First-principles data

When PbCdOF2 [P3m1, No. 156] is calculated with DFT (r2SCAN), the E_form is -1.91 eV/atom. When Gd2MgGe2H [P4/mbm, No. 127] is calculated with DFT (r2SCAN), the density is 7.17 g/cm³, the cohesive energy (E_coh) is 4.08 eV/atom and the density of states at the Fermi level is 0.15 per eV per atom. When CsKH2 [R-3m] is calculated with an optimally tuned hybrid (PBE-based), the tuned SR EXX fraction is 42.7 % and the second central moment of the Wannier function used in the tuning procedure is 2.00 Å². We ran DFT (r2SCAN) on MoClF2 [Imma, No. 74] and found that its E_form is -2.07 eV/atom. We ran hybrid DFT (HSE06) on SrSnN2 [I-42d, No. 122] and found that its theoretical E_g^dir is 2.26 eV and its density is 5.73 g/cm³. We ran DFT-PBE on LiCo6Ge2Si2P2 [P6/mmm, No. 191] and found that its E_form is -0.45 eV/atom. When Ta2VSiC [Cmcm, No. 63] is calculated with DFT-PBE, the theoretical band-gap energy is 0.00 eV. We ran hybrid DFT (HSE06) on Ag3Au5S4 [P-1] and found that its theoretical E_g^dir is 1.82 eV. We ran r²SCANh on LiCuS [Pnma, No. 62] and found that its volume per atom is 13.6 Å^3/atom. We ran r²SCAN+rVV10 on C17F4 [P3m1, No. 156] and found that its magnetization M is 0.00 Bohr magnetons per atom. When HgTa2O6 [P-31m] is calculated with hybrid DFT (HSE06), the theoretical band-gap energy is 3.60 eV. We ran RPBE on lead(II) fluoride [P4/nmm, No. 129] (compare: structure) and found that its volume V from the Hammer–Hansen–Nørskov functional (RPBE) is 17.45 Å^3/atom and its RPBE formation energy is -2.230 eV/atom. When PbF2 (Fm-3m) is measured, the volume is 17.46 Å³/atom (diffraction). When PbF2 (phase not stated) is measured, the formation enthalpy is -664 kJ/mol (298 K). When BaGeTeO6 [P312] is calculated with G0W0 with spin-orbit coupling, the theoretical band-gap energy is 5.94 eV. We ran r²SCAN fit to orders, Monte Carlo on Na3Fe4O8 [P1, No. 1] (transition: Curie) and found that its Curie temperature from energy mapping is 992 K. When SrTiF5 [P2_1/c, No. 14] is calculated with DFT (r2SCAN) (remark: the magnetic order is undecided), the magnetization M is 0.14 Bohr magnetons per atom. When YGaF6 [R-3, No. 148] is calculated with DFT-PBE, the theoretical E_g^dir is 6.52 eV. We ran hybrid DFT (HSE06) on BaLaMgTaO6 [I-4, No. 82] and found that its theoretical band-gap energy is 5.62 eV. When MnFe2P6 [P2/m, No. 10] is calculated with DFT-PBE, the maximum local magnetic moment is 1.06 Bohr magnetons, the magnetisation μ_0M is 0.10 T, the magnitude of the spin polarisation P at the Fermi energy is 99 % and the energy of the lowest non-ferromagnetic order relative to the ferromagnetic state is 1 meV per magnetic atom. When Ti3Fe3BeGe2 [P-62m] is calculated with DFT (r2SCAN), the shear modulus μ is 92.2 GPa and the Young's modulus E is 225 GPa. When BeP2O5F2 [I2_13, No. 199] is calculated with r²SCAN+rVV10, the volume per atom is 27.3 Å^3/atom. When Ac2ZrO4I2 [I4/mmm, No. 139] is calculated with r²SCAN+rVV10, the E_form is -3.12 eV/atom. We ran r²SCAN+rVV10 on ordered K2Cd0.5Zn0.5S2 [I-4, No. 82] and found that its volume per atom is 25.8 Å^3/atom. When VBeC [P4/nmm, No. 129] is calculated with DFT-PBE, the theoretical band-gap energy is 0.00 eV. We ran DFT (r2SCAN) on yttrium borate [P2_12_12_1, No. 19] and found that its volume per atom is 10.2 Å^3/atom. As measured, YBO3 (Cmcm) has a volume of 10.89 Å³/atom (diffraction).